{"compound": "NaLiAs2Se4", "space_group": "Cm", "system": "2 + 2 superlattice", "method": "PBEsol", "formation energy per atom [eV/atom]": -0.52}
{"compound": "Hf2TiCrN4", "space_group": "P-3m1", "system": "1 + 1 superlattice", "method": "PBE", "formation energy per atom [eV/atom]": -1.15}
{"compound": "LuAuGe", "space_group": "P63mc", "method": "rev-vdW-DF2", "average volume per atom [Å3/atom]": 20.0, "measured": "volume 19.68 Å³/atom (diffraction)"}
{"compound": "HfTiSe2TeS", "space_group": "P3m1", "system": "2 + 2 superlattice", "method": "r²SCAN+D3(BJ)", "formation energy per atom [eV/atom]": -1.35}
{"compound": "SbNbC2", "system": "sheet, two layers, turned 180°, Sb over C", "method": "HSE03", "remark": "doubtful", "EA [eV]": 5.43}
{"compound": "BaSrZrTiO6", "space_group": "Pmm2", "system": "2 + 2 superlattice", "method": "r2SCAN", "average nearest-neighbor distance around Sr (CN = 12) [angstrom]": 2.874}
{"compound": "SnMoNi6", "space_group": "Pmm2", "system": "1 + 1 superlattice", "method": "PET-OMat-S (machine-learned potential)", "B0 [GPa]": 193}
{"compound": "TaTiCo4Al2", "space_group": "P4/mmm", "system": "1 + 1 superlattice", "method": "PET-OMat-S (machine-learned potential)", "average volume per atom [Å3/atom]": 12.7}
{"compound": "BaSrO4", "space_group": "P4/mmm", "system": "1 + 1 superlattice", "method": "rSCAN", "reciprocal of the direction-averaged inverse hole effective mass [m0]": 2.647}
{"compound": "rutile WO2", "space_group": "P42/mnm", "method": "r2SCAN", "electronic DOS in a window of about ±0.4 eV centered on the Fermi energy [states/eV per atom]": 0.269}
{"compound": "NbWS4", "space_group": "P-6m2", "method": "LDA", "remark": "doubtful", "electronic DOS in a window of about ±0.4 eV centered on the Fermi energy [states/eV per atom]": 0.362}
{"compound": "Ba4BiSb", "space_group": "P4/mmm", "system": "2 + 2 superlattice", "method": "WC", "electronic DOS in a window of about ±0.4 eV centered on the Fermi energy [states/eV per atom]": 0.604, "isotropic shear modulus μ (Hill approximation) [GPa]": 16.38, "Young's modulus (Voigt–Reuss–Hill average) [GPa]": 41.32, "ν_VRH": 0.261, "polycrystalline longitudinal sound velocity [km s⁻¹]": 2.942, "aggregate shear-wave velocity VS [km s⁻¹]": 1.673}
{"compound": "YInN2", "space_group": "R-3m", "method": "PET-MAD-S 1.6 (machine-learned potential)", "B0 [GPa]": 185}
{"compound": "AlFeCo2", "space_group": "P4/mmm", "method": "LDA", "magnetic moment [Bohr magnetons per atom]": 1.17, "measured": "AlFeCo2 (Fm-3m): saturation moment per atom 1.38 μB"}
{"compound": "CsLu2CAs", "space_group": "P4mm", "method": "HSEsol", "calculated electronic band gap [eV]": 1.26}
{"compound": "Al3Ga3P2As2Sb2", "space_group": "Pm", "system": "1 + 1 superlattice", "method": "PBEsol", "electron band mass [m0]": 0.15}